Q: What does DFT-HSE06 give for Pd3Ni3Ag2AuSn6 (R3, rhombohedral) (+2% biaxial strain in the (10-10) plane, other dimensions held)?
A: The density of states within about 0.4 eV of the Fermi energy is 0.283 states/eV per atom, the strain energy per atom is 11.00 meV atom⁻¹ and the direction-averaged in-plane stress σip (positive for tension) is 4.630 GPa.

Task: estimate the SevenNet-0 (machine-learned potential) result for Mo2FeB2 (P4/mbm, tetragonal).
Answer: atomic volume 10.5 Å³ per atom
In experiments on it, the volume is 10.60 Å³/atom (diffraction).

Q: What does AM05 give for Ta6FeSb2 (P-62m)?
A: The atomic volume is 17.5 Å³ per atom.

Task: estimate the r²SCAN+D3(BJ) result for C7H7NO3Se (P-1).
Answer: calculated Eg (direct) 1.944 eV

Task: estimate the DFT-PBEsol result for BaGa2Se4 (Cccm, orthorhombic) (+2.25% biaxial strain in the (010) plane, other dimensions held).
Answer: direction-averaged hole mass mh (harmonic mean) 0.570 m₀, strain energy per atom 6.339 meV atom⁻¹ and direction-averaged in-plane stress σip (positive for tension) 1.555 GPa

Task: estimate the DFT-PBEsol result for Pu (Fm-3m, cubic) (remark: not the ground state).
Answer: density 19.45 g/cm³, mean nearest-neighbor separation 3.089 Å, lattice parameter a 4.368 Å and min. NN distance for Pu 3.089 Å
In the lab, Pu (α-Pu, P21/m) shows a density of 19.8 g/cm³.

Task: estimate the DFT-PBEsol result for CuS2O7 (P-1, triclinic) (on the lattice of CdS2O7) (remark: doubtful).
Answer: net magnetic moment μ 0.10 μ_B/atom

Task: estimate the SevenNet-0 (machine-learned potential) result for K2CuAgHf2Se6 (Amm2, orthorhombic).
Answer: atomic volume 25.3 Å³ per atom

Q: What does PET-OMAD-S (machine-learned potential) give for Nb2Se3 (P2_1/m, monoclinic)?
A: The atomic volume is 19.7 Å³ per atom.
Measurements on it find a volume of 20.02 Å³/atom (diffraction).

Q: What does DFT-HSE06 give for ordered In0.25Al0.75As0.5P0.5 (P3m1, trigonal)?
A: The calculated Eg (direct) is 2.404 eV and the direction-averaged hole mass mh (harmonic mean) is 0.327 m₀.

Q: What does DFT (LDA) give for Ga3AlPSb3 (R3m)?
A: The calculated band gap is 0.00 eV.

Q: What does AM05 give for ordered Sn0.75Ge0.25 (I-42d, tetragonal)?
A: The density of states within about 0.2 eV of the Fermi energy is 0.499 states/eV per atom.